Calculated properties

Task: estimate the PW91 result for Ta3Co8Al (R3m) (P = 5 GPa) (remark: doubtful: the result may have an error that comes from the set-up or the analysis).
Answer: magnetization M 0.1 μ_B/atom

Task: estimate the r2SCAN meta-GGA result for La2FeAlO6 (P4/mmm) (P = 20 GPa) (remark: doubtful).
Answer: magnetization M 0.2 μ_B/atom

Task: estimate the DFT (PBE) result for RbCuScN2 (P-4m2).
Answer: magnetization M 0.1 μ_B/atom

Task: estimate the r2SCAN meta-GGA result for EuMg2Bi2 (P-3m1) (ε_biax = +0.8% in the (0001) plane).
Answer: magnetization M 1.4 μ_B/atom
Measurements on unstrained EuMg2Bi2 (trigonal CaAl2Si2-type, P-3m1) find a saturation moment per atom of 1.36 μB (single crystal, 2 K, SQUID magnetometry).

Q: What does HSE06 hybrid DFT give for layered Li2MnO3 (C2/m)?
A: The magnetization M is 0.0 μ_B/atom.

Q: What does DFT (PBEsol) give for WFe2Al (Fm-3m) (lattice parameters set to NbFe2Al values)?
A: The magnetization M is 0.2 μ_B/atom.

Task: estimate the HSEsol result for VAlO3 (R3c) (alternating spin-up and spin-down (10-10) planes).
Answer: magnetization M 0.0 μ_B/atom

Q: What does LDA+U give for MnNi3F8 (P2/m)?
A: The magnetization M is 0.2 μ_B/atom.

Q: What does revPBE give for D022 VPd3?
A: The magnetization M is 0.2 μ_B/atom.

Q: What does LDA (VWN) give for ZrFe6Ge6 (P6/mmm) (+2.4% biaxial strain in the (11-20) plane)?
A: The magnetization M is 0.8 μ_B/atom.

Task: estimate the DFT (PBE) result for AgInCr4Se8 (F-43m) (-2.25% biaxial strain in the (111) plane).
Answer: magnetization M 0.9 μ_B/atom

Task: estimate the DFT-LDA result for Fe2RuPd (Pmmm).
Answer: magnetization M 1.0 μ_B/atom